DFT-r2SCAN run on Hf2FeIr3 in Cmmm, +1.5% uniaxial strain along [001] finished: net magnetic moment = 0.4 μB per atom
DFT-HSE06 run on Fe3Co4Si2 in P-3m1 finished: calculated band gap = 0.0 eV
PET-OMat-S (machine-learned potential) run on CdTaNi2 in P4/mmm finished: shear modulus (Hill average) = 49.79 GPa, Young's modulus (Hill average) = 132.5 GPa, elastic constant C11 = 180.5 GPa, elastic constant C12 = 136.9 GPa, elastic constant C13 = 89.05 GPa, elastic constant C33 = 189.6 GPa
DFT-HSE06 run on TiC in P63/mmc (remark: doubtful: it includes the strain energy of another functional's geometry) finished: energy relative to the rocksalt structure = 474.2 meV/atom
DFT-PBEsol run on wurtzite InAs in P63mc finished: volume = 28 Å³ per atom [measured: InAs (F-43m): volume 27.79 Å³/atom (diffraction)]
DFT-HSE06 run on CdGa2S2Se2 in P1, on the lattice of MnGa2S2Se2 finished: calculated smallest direct gap = 2.813 eV, shear modulus (Hill average) = 22.81 GPa, Young's modulus (Hill average) = 58.26 GPa, Poisson's ratio (Hill average) = 0.277, longitudinal speed of sound in a polycrystal = 3.971 km/s, transverse speed of sound in a polycrystal = 2.205 km/s
DFT-HSE06 run on BaZrIrAl in F-43m finished: calculated band gap = 0.3 eV
PET-OMat-S (machine-learned potential) run on Pd2SnSb in Amm2 finished: shear modulus (Hill average) = 23.20 GPa, Young's modulus (Hill average) = 64.50 GPa, highest zone-centre vibration of the computed cell = 149.0 cm⁻¹, Poisson's ratio (Hill average) = 0.390, longitudinal speed of sound in a polycrystal = 3.676 km/s, transverse speed of sound in a polycrystal = 1.561 km/s
DFT-r2SCAN run on PbTl2Se2O8 in R-3m finished: shear modulus (Hill average) = 11.35 GPa, Young's modulus (Hill average) = 30.91 GPa, elastic constant C11 = 55.08 GPa, elastic constant C12 = 38.76 GPa, elastic constant C13 = 24.42 GPa
r2SCAN+rVV10 run on Ge2BiSc3Te8 in Pm, +1.5% uniaxial strain along [010], other dimensions held finished: mean distance to the nearest neighbour = 2.881 Å, shortest distance from Te to its first shell of neighbours = 2.796 Å, longest distance from Te to its first shell of neighbours = 3.371 Å
DFT (LDA) run on AgAu5In4Sb4 in P-1, at 1.5 GPa finished: density of states within about 0.4 eV of the Fermi level = 0.373 states/eV per atom
WC run on Os2PO5 in I41/amd finished: calculated band gap = 0.0 eV
PET-OMat-S (machine-learned potential) run on NbO in P4/nmm finished: volume = 12 Å³ per atom [measured: NbO (Pm-3m): volume 12.44 Å³/atom (diffraction)]
TM run on antiperovskite Y3SnC finished: density of states within about 0.2 eV of the Fermi level = 0.437 states/eV per atom
DFT-r2SCAN run on Sr3CoN3 in Cmcm finished: density = 4.854 g/cm³, mean distance to the nearest neighbour = 2.106 Å, lattice constant a = 8.871 Å, lattice constant b = 10.47 Å, lattice constant c = 5.358 Å, mean distance from the Co site to its 3 nearest neighbours = 1.814 Å
r2SCAN+D3(BJ)-ATM run on Cd2Zn3Te2O3 in P1 finished: formation energy = -0.9 eV per atom
HLE17 run on huntite-type YAl3B4O12, at 12 GPa (remark: doubtful) finished: hole mass (harmonic mean over directions) = 9.010 m_e
HSE03 run on Ba2Au2Zn in C2/m, -0.8% biaxial strain in the (001) plane finished: density of states within about 0.2 eV of the Fermi level = 0.614 states/eV per atom
DFT-HSE06 run on ordered PbSe0.5Te0.5, two-dimensional (2D) nanosheet finished: calculated smallest direct gap = 1.383 eV
DFT-PBEsol run on Ga5Al3N5As3 in Pm finished: formation energy = -0.1 eV per atom
DFT-PBEsol run on Ru3PtAl4 in Pmmm finished: lowest optical phonon at the zone centre (negative if imaginary) = 101.8 cm⁻¹
evGW@r2SCAN run on GaAlBP3 in Cm, on the lattice of GaAlBAs3 finished: calculated smallest direct gap = 2.370 eV
DFT-r2SCAN run on NiAg in Pmma (remark: doubtful) finished: lowest optical phonon at the zone centre (negative if imaginary) = 72.23 cm⁻¹
DFT-PBEsol run on BaSrCo4O8 in P-31m, on the lattice of BaSrFe4O8 finished: density of states within about 0.4 eV of the Fermi level = 0.812 states/eV per atom, spin polarisation near the Fermi level = -5.76 %, largest spin moment on one atom = 1.451 μB